First-principles data

Calculations on Cs3GaNb4W4O24 (space group P1, #1) with r2SCAN+U yield an average volume per atom of 15.8 Å3/atom.

Calculations on Mg3CdZn2As4 (space group P4_2mc, #105) with r2SCAN yield an average volume per atom of 22.8 Å3/atom.

Calculations on Cu2Ga2W3MoO16 (space group Pc, #7) with HSE06 yield an average volume per atom of 10.9 Å3/atom.

With PBEsol, we obtain for SnSiO3 (space group P2/c, #13) an average volume per atom of 14.7 Å3/atom.

Calculations on MnFe5Si4 (space group R-3m, #166) with r2SCAN yield an average volume per atom of 10.4 Å3/atom.

Calculations on Sr3AlO4F (space group I4/mcm, #140) with HSE06 yield an average volume per atom of 14.2 Å3/atom.

Calculations on CoSiTe (space group Pbca, #61) with r2SCAN+rVV10 yield an average volume per atom of 16.7 Å3/atom.

With r2SCANh, we obtain for Zn15Ti16OsO48 (space group R3, #146) an average volume per atom of 10.2 Å3/atom.

Calculations on Zr3WC4 (space group Cmmm, #65) with r2SCAN yield an average volume per atom of 12.2 Å3/atom.

Calculations on Sc2SbTe (space group R-3m) with r2SCAN yield an average volume per atom of 25.5 Å3/atom.

With r2SCAN+U, we obtain for K2LaSb3O10 (space group P23, #195) an average volume per atom of 14.0 Å3/atom.

With r2SCAN+rVV10, we obtain for LiIr4Bi12 (space group Im-3, #204) an average volume per atom of 27.0 Å3/atom.

Calculations on Cs3InO3 (space group C2/m) with r2SCAN yield an average volume per atom of 25.3 Å3/atom.

With r2SCAN, we obtain for LiGdAg7Hg16Ga7S32 (space group P-42m, #111) an average volume per atom of 24.0 Å3/atom.

With r2SCAN+rVV10, we obtain for BaY2S4 (space group Pnma) an average volume per atom of 25.5 Å3/atom.

Calculations on Nb2Mo3O14 (space group Imm2, #44) with r2SCAN+rVV10 yield an average volume per atom of 13.2 Å3/atom.

Calculations on NdCo9Si4 (space group I4/mcm) with r2SCAN yield an average volume per atom of 12.2 Å3/atom.

With r2SCAN, we obtain for Sr2Ce2O5 (space group Cmcm, #63) an average volume per atom of 17.0 Å3/atom.

Calculations on Sc2CSe (space group R-3m, #166) with r2SCAN yield an average volume per atom of 16.3 Å3/atom.

Calculations on AcSnGe (space group Cmmm, #65) with r2SCAN yield an average volume per atom of 30.0 Å3/atom.

Calculations on NbGaSi (space group Cmcm, #63) with HSE06 yield an average volume per atom of 15.3 Å3/atom.

Calculations on scheelite-type holmium orthovanadate with HSE06 yield an average volume per atom of 11.6 Å3/atom. Experimentally, HoVO4 (I41/amd) has a volume of 12.98 Å³/atom (diffraction).

Calculations on zirconium silicate (ZrSiO4) (space group Ia-3d, #230) with PBEsol yield an average volume per atom of 10.7 Å3/atom. Measurements on ZrSiO4 (I41/amd) find a volume of 10.99 Å³/atom (diffraction).

Calculations on PbRh4O8 (space group R-3m, #166) with r2SCAN yield an average volume per atom of 14.4 Å3/atom.